DFT results

Task: estimate the vdW-DF result for the Al3 C3 Zn1 (11-20) surface (space group R3m) (8.4 Å slab).
Answer: work function 4.72 eV

Q: What does PBE give for the B2 Co1 Fe1 (1 0 0) surface (space group Pmn21) (9.0 Å slab)?
A: The net moment is 0.29 μB/atom.

Q: What does optB88-vdW give for Ag1 Al1 Sb2 Se5 (space group P3m1)?
A: The density of states within about 0.2 eV of the Fermi level is 0.149 states/eV per atom.

Q: What does r²SCAN+SOC give for the Sb2 Si1 Zn1 (11-20) surface (space group R3m) (4.3 Å slab)?
A: The electron affinity is 4.42 eV.

Q: What does PBEsol give for Al1 In2 P3 (space group P1)?
A: The lattice constant a is 4.057 Å, the lattice constant b is 7.029 Å, the lattice constant c is 10.72 Å, the density is 4.100 g/cm³, the mean distance to the nearest neighbour is 2.439 Å and the mean distance from Al to its 4 nearest neighbours is 2.392 Å.

Task: estimate the PBEsol result for a two-dimensional crystal of Ge2 Se1 Sn2 Te3 (remark: doubtful).
Answer: ionization energy 4.04 eV

In experiments on MgZnO2 (alloy, P63mc), the band gap is 4.5 eV (film).
Q: What does HSE06@PBE give for MgZnO2 (space group P3m1)?
A: The computed widest gap near the Fermi level is 3.467 eV and the computed gap between filled and empty levels is 3.467 eV.

Task: estimate the PBEsol result for neutral gallium on the arsenic site (site 3 of 4) in Al4 As4 Ga1 Sb1 (space group R3m) (relative to the pure elements, supercell of 40 atoms) (remark: doubtful).
Answer: defect formation energy 2.08 eV

Task: estimate the RPBE result for a neutral boron vacancy in a sheet of boron nitride (supercell size: 32 atoms).
Answer: electron affinity 5.66 eV

Q: What does r²SCAN give for Hg2 Pb1 Se1 Te2 (space group Cm)?
A: The energy of formation is -0.28 eV/atom.

Q: What does PET-OMAD-S (machine-learned potential) give for Hg4SeS3 (space group P-43m)?
A: The volume is 26.2 Å³/atom.

Task: estimate the PBE result for Zn substituting for Na in NaLiNb2O6 (space group R3) (1 in 4) (remark: doubtful).
Answer: net spin moment of the cell 0.332 μB and largest spin moment on one atom 0.071 μB

Q: What does r²SCAN give for Ag2 Al1 In1 Te4 (space group C2)?
A: The density is 5.570 g/cm³, the mean distance to the nearest neighbour is 2.699 Å, the mean distance from In to its 4 nearest neighbours is 2.816 Å and the mean distance from Al to its 4 nearest neighbours is 2.636 Å.

Q: What does PBE+D3(BJ) give for the cubic silver(I) oxide (1 1 1) surface (space group Pn-3m) (10.9 Å slab) (remark: doubtful: it includes the strain energy of another functional's geometry)?
A: The surface energy is 0.74 J/m2.

Task: estimate the PBE result for the Al1 V2 Zn1 (1 1 0) surface (space group P4/mmm) (7.3 Å slab).
Answer: density of states within about 0.2 eV of the Fermi level 0.706 states/eV per atom

Q: What does PET-OMat-S (machine-learned potential) give for Al1 Ga2 In3 N6 (space group Cm)?
A: The bulk modulus is 142 GPa.

Task: estimate the PBEsol result for the (110) surface of B2 PdAl (space group Pm-3m) (10.9 Å film).
Answer: density of states within about 0.2 eV of the Fermi level 0.359 states/eV per atom

When Li3Sb (P63/mmc) is measured, a = 4.71 Å (Na3As type, high-temperature phase) and the density is 2.96 g/cm³ (α, Na3As type, high-temperature modification).
Task: estimate the PBE result for α-lithium antimonide.
Answer: lattice constant a 4.679 Å, lattice constant c 8.325 Å, density 3.000 g/cm³, mean distance to the nearest neighbour 2.702 Å and shortest distance between two atoms 2.702 Å

Q: What does LDA give for a two-dimensional crystal of carbon (space group R-3m) (4L)?
A: The cleavage energy is 0.15 J/m2.

Q: What does PBEsol give for rock-salt CaSe (space group Fm-3m)?
A: The volume is 25.4 Å³/atom.

Task: estimate the PBE result for Co2 Cu1 (space group I4/mmm).
Answer: lattice constant a 2.545 Å, lattice constant c 10.51 Å, density 8.851 g/cm³, mean distance to the nearest neighbour 2.455 Å and shortest distance between two atoms 2.409 Å

Task: estimate the PBE result for the (10-10) surface of FeSb (space group P63/mmc) (10.3 Å film) (remark: doubtful: it includes the strain energy of another functional's geometry).
Answer: surface energy 1.17 J/m2

Task: estimate the PBE result for neutral oxygen in an interstitial position in In1 K1 S2 (space group R-3m) (relative to the pure elements, supercell of 28 atoms).
Answer: defect formation energy -1.01 eV

Q: What does PBEsol give for the Fe3 Mn1 (11-20) surface (space group R-3m) (4.8 Å slab) (remark: doubtful)?
A: The surface energy is 3.50 J/m2.